Calculated properties

Mg$_2$Cd$_2$HgSe$_5$ (space group P3m1), (11$\bar{2}$0) plane strained biaxially by -1.5% | BLYP+D3(BJ) | computed band gap: 0.40 eV
GeSi$_3$O$_8$ (space group C2) | HSE06@PBE | computed band gap: 6.55 eV
willemite-II Si$_3$N$_4$ | HSE06@PBE | computed band gap: 5.52 eV; vs measured: Si3N4 (amorphous): band gap = 5.0 eV (approximate value)
ScBa2TaO6 (space group Pmm2) | LDA | computed band gap: 1.31 eV; vs measured: ScBa2TaO6 (Fm-3m): band gap = 4.66 eV (powder, diffuse reflectance)
CsAuO2 (space group Cmcm) | GLLB-SC | computed band gap: 3.07 eV
HfTiN (space group Pmn21), -1.6% uniaxial strain along [010] | GGA-PBE | computed band gap: 0.00 eV
BiSbTe$_3$, 2D sheet, +0.75% equibiaxial in-plane strain | HSE06@PBE | computed band gap: 1.17 eV
Ge$_2$Si$_5$C$_5$ (space group Cm), at p = 8 GPa | MS2 | computed band gap: 0.00 eV
W$_2$MoO$_9$ (space group Cmmm), (001) plane strained biaxially by -4.5% | GGA-PBEsol | computed band gap: 0.26 eV
PdNiGe$_2$ (space group Pmn2$_1$), uniaxial strain ε = +0.5% along [001] | r²SCAN | computed band gap: 0.00 eV
Cu$_2$HfVO$_4$ (space group P4/mmm) | GGA-PBE | computed band gap: 0.00 eV
zincblende BP (space group F$\bar{4}$3m), (110)-plane biaxial strain: +2.4%, cell clamped out of plane | PBE0 | computed band gap: 2.51 eV; vs measured: unstrained BP (F-43m): band gap = 2.0 eV (300 K)
GeTe$_2$O$_6$ (space group P2$_1$/c) | r²SCAN | computed band gap: 4.43 eV
3C-AlN, (111) plane strained biaxially by +2% | GW (G0W0 from PBE) | computed band gap: 4.52 eV; vs measured: unstrained AlN (zinc blende, F-43m): band gap = 5.34 eV (indirect)
CoPd3Cu2Sn6 (space group P-3m1), on the lattice of CoAg3Cu2Sn6 | GGA-PBEsol | computed band gap: 0.00 eV
low quartz (SiO$_2$), uniaxial strain ε = +2.4% along [0001] | GW (G0W0 from PBE) | computed band gap: 8.80 eV; vs measured: unstrained SiO2 (quartz, P3121): band gap = 9.0 eV (approximate)
SnMoSTe$_3$ (space group P3m1) | rev-vdW-DF2 | computed band gap: 0.00 eV
Ga$_3$Al$_3$As$_5$Sb (space group P3m1), (0001) plane strained biaxially by -1% | HSE | computed band gap: 0.73 eV
SrRuO$_3$ (space group I4/mcm) | HSE06+D3(BJ)-ATM | computed band gap: 0.00 eV; vs measured: SrRuO3 (Pnma): band gap = 0 eV (a metal, no gap)
Ga$_3$YN$_4$ (space group P$\bar{4}$3m), same cell size and shape as Ga$_3$InN$_4$ | GGA-PBE | computed band gap: 1.63 eV
TiVSi4 (space group F222), +2% biaxial strain in the (100) plane | AM05 | computed band gap: 0.00 eV
4H-Ag (space group P6$_3$/mmc), initially P63/mmc | GGA-PBEsol | computed band gap: 0.00 eV; vs measured: Ag (Fm-3m): band gap = 0 eV (a metal, no gap)
Cu$_3$Zn$_2$Al$_5$ (space group Cm), +2.4% uniaxial deformation along [001], cell otherwise fixed | LDA | computed band gap: 0.00 eV
Pt$_2$TeSe$_3$ (space group P2/m), (001) plane strained biaxially by +1% | r2SCAN+D3(BJ) | computed band gap: 0.00 eV